Crystal & Space group & System & Theory & Remark & Result \\
\hline
rhombohedral AlBiO$_{3}$ & R-3 & - & r2SCAN, of the electrons alone, at long wavelengths & - & birefringence magnitude 0.061; refraction index 1.948 \\
triclinic Mn$_{13}$Ge$_{2}$ & P-1 & (10-1) facet & DFT (r2SCAN) & - & surface energy 1.39 J m⁻² \\
tetragonal Al$_{4}$NiCoLi$_{2}$ & P4/mmm & - & DFT (PBEsol) & - & formation energy from the elements -0.37 eV per atom \\
tetragonal Al$_{14}$Ca$_{12}$O$_{33}$ & I-4 & (100) facet & DFT (r2SCAN) & may be polar & surface energy 1.16 J m⁻² \\
tetragonal AlCuO$_{2}$ & I-4m2 & - & DFT (r2SCAN) & - & shear modulus 31 GPa; modulus of elasticity in tension 86 GPa \\
rhombohedral Ca$_{8}$Rb$_{2}$Si$_{3}$As$_{2}$ & R-3m & - & DFT (r2SCAN) & - & formation energy from the elements -0.71 eV per atom \\
Li6Rh4Pt8Ge3Si3 & P4/mmm & - & r2SCAN+rVV10 & - & theoretical density 12.42 g/cm3; E$_{compound}$ − E$_{competing}$ phases 18 meV per atom; cohesive energy (E$_{coh}$) 5.23 eV per atom; N(E$_{F}$) 0.22 per eV per atom \\
monoclinic AlMgLuCaLi$_{2}$N$_{4}$ & P2$_{1}$/m & - & DFT (r2SCAN) & - & shear modulus 103 GPa; modulus of elasticity in tension 242 GPa \\
tetragonal WNa$_{5}$SbSe$_{8}$ & P-4 & - & hybrid DFT (HSE06) & - & calculated lowest direct bandgap 2.22 eV \\
tetragonal GaCo$_{8}$Ca$_{3}$SrKGe$_{7}$ & P4/nmm & - & hybrid DFT (HSE06) & - & calculated band gap 0.00 eV \\
orthorhombic BaGeC$_{2}$ & Cmcm & - & DFT (r2SCAN) & - & magnetic moment 0.00 μB per atom \\
monoclinic Zr$_{3}$Sc$_{5}$La$_{2}$C$_{2}$N$_{8}$ & Cm & - & DFT (r2SCAN) & - & theoretical density 5.62 g/cm3; E$_{compound}$ − E$_{competing}$ phases 120 meV per atom; cohesive energy (E$_{coh}$) 6.62 eV per atom; N(E$_{F}$) 0.13 per eV per atom \\
orthorhombic AlIn$_{2}$As$_{3}$ & Pmn2$_{1}$ & - & r2SCAN+rVV10 & - & formation energy from the elements -0.43 eV per atom \\
orthorhombic AlZnPS & Pna2$_{1}$ & - & hybrid DFT (HSE06) & - & calculated band gap 3.44 eV \\
sillimanite (Al$_{2}$SiO$_{5}$) & - & ion: H, by: interstitial, directions: 1 & a search for hops corrected in HSE06 (with a learned potential, which alone relaxed some or all structures) & here with no correction for the supercell's size & HSE06 migration barrier of interstitial H along the lowest-energy path 0.22 eV \\
monoclinic Sn$_{3}$Al$_{2}$Zn$_{3}$N$_{8}$ & Pc & - & a fit to the RPA's screening (on r2SCAN's bands) & - & range-separation parameter of the model dielectric function 1.37 Å⁻¹ \\
cubic Rh$_{3}$Ni & Pm-3m & - & DFT (r2SCAN) & - & magnetic moment 0.67 μB per atom \\
monoclinic TaSn$_{7}$Zn$_{8}$Cu$_{16}$PTe$_{7}$Se$_{24}$ & Cm & - & HSEsol & - & calculated band gap 0.84 eV \\
monoclinic Ca$_{8}$Ni$_{15}$SiO$_{40}$ & Pm & - & r2SCANh & - & formation energy from the elements -1.54 eV per atom \\
tetragonal GdLiOSe & P4/nmm & - & an estimate of Ce³⁺'s light (PBEsol ΔSCF and a learned potential's force constants, scaled to measurement) & - & estimated Ce³⁺ 5d–4f photoluminescence (PL) energy 2.67 eV \\
trigonal Al$_{2}$SrC$_{2}$ & P-3m1 & - & hybrid DFT (HSE06) & - & calculated band gap 1.12 eV \\
NiSe & Cmcm & - & DFT (LDA) & - & B$_{0}$ 104 GPa \\
orthorhombic Al$_{12}$Co$_{10}$SrLi$_{7}$ & Amm2 & - & DFT (r2SCAN) & - & average volume per atom 15.0 A^3/atom \\
trigonal Tl$_{6}$Si$_{2}$O$_{7}$ & P-3 & - & hybrid DFT (HSE06) & - & calculated lowest direct bandgap 2.20 eV; calculated band gap including spin-orbit coupling 2.08 eV \\
triclinic BiCeBa$_{2}$O$_{6}$ & P-1 & - & DFT (r2SCAN) & - & B$_{0}$ 116 GPa \\
orthorhombic Ga$_{3}$BO$_{6}$ & Pnma & - & DFT (r2SCAN) & - & formation energy from the elements -2.19 eV per atom \\
tetragonal SnMgCuNaS$_{4}$ & I-4 & - & HSE06+D3 & - & average volume per atom 22.2 A^3/atom \\
tetragonal HgNa$_{8}$Te$_{4}$ & P4/mmm & - & G0W0 with spin-orbit coupling & - & calculated band gap 2.25 eV \\
WAuSbO6 & C2221, no. 20 & - & r2SCAN+U & - & shear modulus 39 GPa; modulus of elasticity in tension 107 GPa \\
monoclinic MgBi$_{4}$S$_{7}$ & C2/m & - & GLLB-SC & - & calculated E$_{g}$ (GLLB-SC) 2.31 eV \\
tetragonal Mo$_{5}$Si$_{3}$ & - & (210) facet & DFT (r2SCAN) & - & surface energy 2.61 J m⁻² \\
orthorhombic Cd$_{3}$TeSe$_{2}$ & Fdd2 & - & r2SCAN+rVV10 & - & theoretical density 5.69 g/cm3; E$_{compound}$ − E$_{competing}$ phases 8 meV per atom; cohesive energy (E$_{coh}$) 2.63 eV per atom \\